Computed values

PET-OMat-S (machine-learned potential) run on monoclinic Y2C3N6 in C2/m, monoclinic, ε_biax = +1.2% in the (001) plane finished: volume per atom = 13.2 Å³/atom
r2SCAN run on monoclinic SrZrTi2O7 in C2, monoclinic finished: volume per atom = 14.7 Å³/atom
MACE-MPA-0 (machine-learned potential) run on monoclinic SrCd2YTe4 in P2/m, monoclinic finished: volume per atom = 32.8 Å³/atom
GAM run on cubic AgBC4N4 in P-43m, cubic finished: volume per atom = 20.0 Å³/atom
r2SCAN+D3(BJ) run on monoclinic HfZrSeO5 in Pm, monoclinic, -1.5% uniaxial strain parallel to [010] finished: volume per atom = 13.2 Å³/atom
MACE-MPA-0 (machine-learned potential) run on rhombohedral Y6WS12 in R-3, rhombohedral, ε_biax = -2.4% in the (0001) plane finished: volume per atom = 22.9 Å³/atom
rVV10 run on rhombohedral In2Ge3S3Te3 in R3m, rhombohedral finished: volume per atom = 26.6 Å³/atom
PBEsol run on In5Ga2PSb6 in R3m finished: volume per atom = 31.5 Å³/atom
r2SCAN run on Ru2Ni3Al3Si2 in Amm2, +2% biaxial strain in the (001) plane finished: volume per atom = 12.3 Å³/atom
vdW-DF-cx run on trigonal LaTaSbO6 in P312, trigonal finished: volume per atom = 14.7 Å³/atom
PBEsol run on cubic Ru2SiGe in Fm-3m, cubic finished: volume per atom = 13.0 Å³/atom
SevenNet-0 (machine-learned potential) run on monoclinic Ag2CuAu9 in C2/m, monoclinic, ε_biax = +0.75% in the (100) plane finished: volume per atom = 17.7 Å³/atom
PBEsol run on orthorhombic Lu3Pb7 in Cmmm, orthorhombic finished: volume per atom = 26.8 Å³/atom
PBEsol run on tetragonal Ca3Ag2In in P4/mmm, tetragonal finished: volume per atom = 25.2 Å³/atom
r2SCAN run on trigonal Al2B2P3N in P3m1, trigonal finished: volume per atom = 13.3 Å³/atom
HSE12s run on tetragonal RhAuCd2In2 in P4/mmm, tetragonal finished: volume per atom = 22.4 Å³/atom
PET-OMat-S (machine-learned potential) run on orthorhombic Cr4PtPdNi2 in Cmmm, orthorhombic, under an applied pressure of 10 GPa finished: volume per atom = 11.8 Å³/atom
r2SCAN run on rhombohedral Ir4Bi4TeS3 in R3, rhombohedral finished: volume per atom = 20.8 Å³/atom
rev-vdW-DF2 run on W2MoS2Se2Te2 in P3m1, +1.5% biaxial strain in the (0001) plane finished: volume per atom = 22.3 Å³/atom
MACE-MPA-0 (machine-learned potential) run on orthorhombic Ca2PtO4 in Cmmm, orthorhombic finished: volume per atom = 14.6 Å³/atom
rev-vdW-DF2 run on rhombohedral Pt3PdSe8 in R-3m, rhombohedral finished: volume per atom = 22.4 Å³/atom
MS2 run on hexagonal Ca3Ag3SbP2 in P-6, hexagonal finished: volume per atom = 21.4 Å³/atom
PBEsol run on monoclinic MnFe3N4 in Pc, monoclinic finished: volume per atom = 9.1 Å³/atom
OFR2 run on L12 Fe3Ga, +2% uniaxial strain parallel to [110] finished: volume per atom = 11.8 Å³/atom [expt.: unstrained Fe3Ga (Pm-3m): volume 12.67 Å³/atom (diffraction)]
PBEsol run on tetragonal CaAuCd3 in I4mm, tetragonal finished: volume per atom = 23.2 Å³/atom
r2SCAN run on tetragonal CaCu2O2 in I4_1/amd, tetragonal finished: volume per atom = 13.1 Å³/atom
PBEsol run on trigonal Y2AsSb in P-3m1, trigonal finished: volume per atom = 26.6 Å³/atom
vdW-DF3-opt1 run on trigonal HgMg2S2Te in P3m1, trigonal, +1% uniaxial strain parallel to [0001] finished: volume per atom = 26.7 Å³/atom
r2SCAN run on trigonal Li2AgF3 in P-3m1, trigonal, under an applied pressure of 4.5 GPa finished: volume per atom = 9.4 Å³/atom
PET-OMat-S (machine-learned potential) run on triclinic SrAg2SnS3Se in P1, triclinic, -0.75% uniaxial strain parallel to [010] finished: volume per atom = 25.6 Å³/atom
PBEsol+D3(BJ) run on hexagonal LaF3 in P6_3/mmc, hexagonal finished: volume per atom = 13.3 Å³/atom [expt.: volume 13.70 Å³/atom (diffraction)]
r2SCAN run on Ag7AuAl2Sb in Cm finished: volume per atom = 17.7 Å³/atom